Simulation summary

According to HSE06, LaAc3O6 (P-3m1) has a calculated band gap of 5.1 eV.

At the HSE06 level, Al2Te2S (C2221, orthorhombic) shows a calculated band gap of 2.7 eV.

Experimentally, InTe (tetragonal TlSe-type, I4/mcm) has a band gap of 0.4 eV (77 K, scanning tunnelling spectroscopy). According to HSE06, InTe (P2/m) has a calculated band gap of 1.5 eV.

According to r2SCANh, MgBeGeO4 (Pnma, orthorhombic) has a calculated band gap of 6.0 eV.

According to HSE06, Na3LiSi3B9 (R-3m, rhombohedral) has a calculated band gap of 1.9 eV.

According to HSE06, KGaPo2 (I4/mcm, tetragonal) has a calculated band gap of 0.9 eV.

At the r²SCAN level, PtGe3O8 (P2, monoclinic) shows a calculated band gap of 2.1 eV.

At the HSE06 level, Sr4LaBiTe4 (I4/m, tetragonal) shows a calculated band gap of 1.2 eV.

As measured, KVO3 (Pbcm) has a band gap of 3.1 eV (powder, 295 K, diffuse reflectance). According to r2SCAN+U+rVV10, KVO3 (Pbcm, orthorhombic) has a calculated band gap of 3.5 eV.

At the HSEsol level, La3BiO6 (R-3, rhombohedral) shows a calculated band gap of 3.8 eV.

At the r2SCAN+U level, CsCuMoO4 (I-4, tetragonal) shows a calculated band gap of 1.8 eV.

Experiment gives In0.8Ga0.2As (alloy, zinc blende, F-43m) a band gap of 0.52 eV (film, 300 K, photoluminescence). At the HSE06 level, In4GaAs5 (I-4m2) shows a calculated band gap of 0.5 eV.

At the HSE06 level, Tl4HfTiO10 (P21/m, monoclinic) shows a calculated band gap of 1.7 eV.

According to r²SCAN, Si8O17 (Cmm2) has a calculated band gap of 2.0 eV.

At the evGW0 level, zircon-type ScAsO4 shows a calculated band gap of 7.3 eV.

According to HSE06, Li3HfSnN3 (P3m1, trigonal) has a calculated band gap of 0.9 eV.